orthorhombic NbScGe2 (Pmn2_1, No. 31), under biaxial strain of -0.75% in the (100) plane / MACE-MPA-0 (machine-learned potential) / energy relative to the unstrained cell: 1.316 meV/atom / mean in-plane stress, positive in tension: -1.598 GPa
Lu2O2Se (P-3m1), on the lattice of Pr2O2Se / PBEsol (remark: doubtful) / mean distance to the nearest neighbour: 2.403 Å
orthorhombic PbZrO3 (lead zirconate) (Amm2, No. 38) / MACE-MPA-0 (machine-learned potential) / volume: 15.3 Å³/atom [observed: volume = 14.36 Å³/atom (diffraction)]
MnBi2Te4, sheet / vdW-DF2 / ionization potential: 5.20 eV
trigonal ordered Hg0.25Mg0.75S0.75Se0.25 (P3m1, No. 156) / GW (G0W0 from PBE) / theoretical band gap: 2.15 eV
trigonal ordered Sc0.5Al0.25Ga0.25N (P3m1, No. 156), -1.2% [1-100] uniaxial strain / PET-OMat-S (machine-learned potential) / energy relative to the unstrained cell: 1.004 meV/atom / uniaxial stress, positive in tension: -2.079 GPa
orthorhombic ordered Mo0.5W0.5 (Cmmm, No. 65) / PET-MAD-S 1.6 (machine-learned potential) (remark: without LO-TO splitting) / highest zone-center phonon: 219 cm-1
monoclinic nickel diphosphide, under biaxial strain of +1.6% in the (100) plane / PW91 (remark: doubtful: the k-points may have missed a band edge, or a crossing of bands) / hole mass (harmonic mean over directions): 0.250 m_e
rhombohedral LuInO3 (R32, No. 155) / r2SCAN (remark: doubtful) / hole mass (harmonic mean over directions): 1.808 m_e
Pb3SnTi2O9 (Cmmm) / MACE-MPA-0 (machine-learned potential) / volume: 13.0 Å³/atom
Sr2SnTiO6 (Fm-3m), at 5 GPa / rigid-ion Morse (force field) / volume: 12.4 Å³/atom
orthorhombic InGa3As3Bi (Amm2, No. 38), under 1 GPa / PBEsol / lattice constant a: 4.163 Å / lattice constant b: 8.358 Å / lattice constant c: 11.82 Å / density: 6.117 g/cm³ / mean distance to the nearest neighbour: 2.490 Å / shortest distance from Ga to its first shell of neighbours: 2.439 Å
scheelite-type yttrium orthovanadate / PBEsol / lattice constant a: 5.009 Å / lattice constant c: 11.13 Å / density: 4.850 g/cm³ / mean distance to the nearest neighbour: 1.828 Å [observed: a = 5.032, c = 11.233 Å (powder, synchrotron X-ray diffraction); YVO4 (I41/amd): density = 4.22 g/cm³ (298 K)]
InGaAsBi (R3m) / LDA / volume: 29.4 Å³/atom
trigonal Zn2PCl (P3m1, No. 156), under biaxial strain of -2.4% in the (0001) plane / LDA / volume: 20.2 Å³/atom
rock-salt RbBr (Fm-3m), +2% biaxial strain in the (001) plane / GW (G0W0 from PBE) / theoretical band gap: 6.67 eV [observed: unstrained RbBr (Fm-3m): band gap = 7.2 eV]
hexagonal BaTiO3 (P63/mmc), -1% biaxial strain in the (0001) plane / PBE / lattice constant a: 5.717 Å / lattice constant c: 14.15 Å / density: 5.803 g/cm³ / mean distance to the nearest neighbour: 2.150 Å / shortest distance from O to its first shell of neighbours: 1.963 Å / longest distance from O to its first shell of neighbours: 2.008 Å [observed: unstrained BaTiO3 (6-layer polytype, P63/mmc): a = 5.724, c = 13.965 Å; unstrained BaTiO3 (hexagonal, P63/mmc): density = 5.8 g/cm³]
tetragonal MoReO6 (P4/mmm, No. 123), +1% [100] uniaxial strain / PBEsol / lattice constant c: 7.537 Å / density: 5.826 g/cm³ / mean distance to the nearest neighbour: 1.873 Å / shortest distance from Mo to its first shell of neighbours: 1.881 Å / longest distance from Mo to its first shell of neighbours: 1.921 Å / mean transverse strain: -0.072 %
hexagonal HgS (mercury sulfide) (P6_3mc, No. 186), under biaxial strain of -1.5% in the (10-10) plane / SevenNet-l3i5+D3(BJ) (machine-learned potential) / energy relative to the unstrained cell: 2.070 meV/atom / mean in-plane stress, positive in tension: -0.843 GPa
trigonal ZrSi3C4 (P3m1, No. 156) / PBE / theoretical smallest direct gap: 1.199 eV
cubic ordered PbSe0.75S0.25 (Pm-3m, No. 221) / r2SCAN / lowest optical phonon at the zone centre (negative if imaginary): -46.76 cm⁻¹
fluorite-type silica / GW (G0W0 from PBE) / theoretical smallest direct gap: 3.515 eV [observed: SiO2 (P42/mnm): optical gap = 8.75 eV (single crystal, 290 K, optical absorption threshold)]
tetragonal Zn2CoTi (P4/mmm, No. 123) / SevenNet-0 (machine-learned potential) / lowest optical phonon at the zone centre (negative if imaginary): 162.7 cm⁻¹
wurtzite gallium arsenide / revPBE / volume: 24.5 Å³/atom [observed: GaAs (F-43m): volume = 22.59 Å³/atom (diffraction)]
Cs4As3Cl3 (Cm), -1% biaxial strain in the (001) plane / PBEsol / energy relative to the unstrained cell: 0.439 meV/atom / mean in-plane stress, positive in tension: -0.136 GPa
hexagonal MnNa6Te4 (P6_3mc, No. 186), spin-unpolarized / PBEsol+U (remark: doubtful: it includes the strain energy of another functional's geometry) / energy relative to the ferromagnetic start: 4483 meV per Mn atom
hexagonal BiTeCl (bismuth tellurochloride) (P6_3mc, No. 186) / PBE+D3(BJ) (remark: doubtful) / mean electronic relative permittivity: 9.500 / long-wavelength refractive index (mean over directions): 3.082
Pb2TiSnO6 (Pmm2), +0.5% biaxial strain in the (010) plane / vdW-DF-cx / hole mass (harmonic mean over directions): 0.614 m_e
κ-AlCo3C, under +4.5% shear between [110] and [001] / PBEsol / energy relative to the unstrained cell: 6.207 meV/atom / shear stress: 4.429 GPa
tetragonal TiZr2NbO8 (I-4, No. 82) / SevenNet-0 (machine-learned potential) / volume: 11.4 Å³/atom
monoclinic Al3In2Sc2N7 (Cm, No. 8), under biaxial strain of -1.5% in the (001) plane / PBEsol (remark: doubtful: the cells may differ in a second way, such as a distortion that only some of them made, so their differences needn't come from the stated change) / strain normal to the (001) plane: 5.462 %
Pb2ZrSnO6 (P4mm), -2.25% biaxial strain in the (100) plane, other dimensions held / PET-OMat-S (machine-learned potential) / energy relative to the unstrained cell: 14.96 meV/atom / mean in-plane stress, positive in tension: -7.832 GPa